Calculated properties

* 4Hb-tantalum disulfide, -0.5% biaxial strain in the (0001) plane: HSE06+D3(BJ) (remark: without LO-TO splitting) maximum zone-center phonon frequency (no LO-TO splitting) 421 1/cm [experimental value: unstrained TaS2 (2H, P63/mmc): highest zone-centre phonon = 400 cm⁻¹ (Raman spectroscopy)]
* Bi1 Ca2 O1 Sb1 Sr2 [I4mm], -2% uniaxial strain along [001]: r²SCAN (remark: doubtful) direction-averaged optical dielectric constant 7.805, static refractive index n(0) averaged over directions 2.794
* Ti-Pt-In compound TiPtIn [P63/mmc]: r²SCAN ρ_ph(300 K) in the ab plane 51.82 uOhm cm, ρ_ph(300 K) along c 16.13 uOhm cm, electron-phonon coupling constant λ 0.554, electron mean free path at 300 K 4.026 nm
* MgCdZn2S3Se [Cm]: DFT-LDA electron band mass 0.16 m_e
* AlB2-type titanium diboride [P6/mmm], +2.4% biaxial strain in the (10-10) plane: r²SCAN (remark: without LO-TO splitting) maximum zone-center phonon frequency (no LO-TO splitting) 891 1/cm
* Cl2 Mg2 Se1 [P-3m1]: rev-vdW-DF2 heat of formation -1.74 eV/atom
* cesium tin hydride (CsSnH) [P21/m]: HSE theoretical bandgap energy 0.97 eV
* Mg-Rh-Al-In compound Mg2RhAl2In [C2/m]: HSE (remark: doubtful: the cell and its end members may not have kept one structure) alloy formation enthalpy from the R-3m parent compounds Mg2RhAl3 and Mg2RhIn3 22.81 meV/atom
* Al1 Na1 S1 Se3 Zn2 [Cm]: MACE-MPA-0 (machine-learned potential) heat of formation -0.87 eV/atom
* Pb2O3 [P21/c], +1% uniaxial strain along [100]: r²SCAN (remark: without LO-TO splitting) maximum zone-center phonon frequency (no LO-TO splitting) 565 1/cm
* As1 At3 [R-3], at 1.5 GPa: rVV10 (remark: without LO-TO splitting) maximum zone-center phonon frequency (no LO-TO splitting) 167 1/cm
* Mo-Ru-Ni compound MoRuNi2 [I4/mmm]: TM V/N 12.4 Å^3/atom
* beta-silver aluminate, +1.2% shear strain between [001] and [010]: r²SCAN (remark: without LO-TO splitting) maximum zone-center phonon frequency (no LO-TO splitting) 871 1/cm [experimental value: unstrained AgAlO2 (3-layer polytype, R-3m): highest zone-centre phonon = 711 cm⁻¹ (powder, Raman)]
* ordered AlP0.75Sb0.25 [R3m]: r²SCAN lattice parameter a 3.990 Å, length of lattice vector c 39.28 Å, ρ 2.968 g/cc, mean nearest-neighbour (NN) spacing 2.402 Å
* indium manganese gallium fluoride (InMnGaF6) [P312], -1.5% biaxial strain in the (0001) plane: HSE (remark: doubtful: two programs disagree under PBEsol) theoretical bandgap energy 4.53 eV
* ordered PdGe0.4Si0.6 [P4/mmm], on the lattice of Ru5Ge2Si3: GGA-PBEsol ρ(300 K) 12.1 uOhm cm
* K2 O8 S1 Se1 [P1]: r²SCAN max. Γ phonon freq. (computed cell) 1282 1/cm, alloy formation enthalpy from the P-1 parent compounds KSO4 and KSeO4 2.583 meV/atom
* At6 F3 La1 Y2 [Cm]: r2SCAN+D3(BJ) lattice parameter a 7.253 Å, b 12.56 Å, length of lattice vector c 8.479 Å, ρ 7.325 g/cc, mean nearest-neighbour (NN) spacing 2.810 Å, interaxial angle β in the conventional cell 106.6 degrees
* Y-Pd-Li-Hg compound Y6Pd2LiHg3 [I4mm]: GGA-PBEsol (remark: without LO-TO splitting) maximum zone-center phonon frequency (no LO-TO splitting) 323 1/cm
* ordered SnS0.5Te0.5 [Pmn21]: AFQMC cohesion energy 3.444 eV/atom
* Zr2HfN3 [Immm]: GGA-PBEsol V/N 11.7 Å^3/atom
* LaAg2GeSi [I4mm], +2.4% biaxial strain in the (001) plane: HISS theoretical bandgap energy 0.00 eV
* 1T-palladium disulfide: DFT-LDA density of states within about 0.4 eV of the Fermi energy 0.343 states/eV per atom
* ordered Ba0.5Ca0.5Ga2O4 [Imm2], at 15 GPa: GGA-PBEsol theoretical lowest direct bandgap 3.354 eV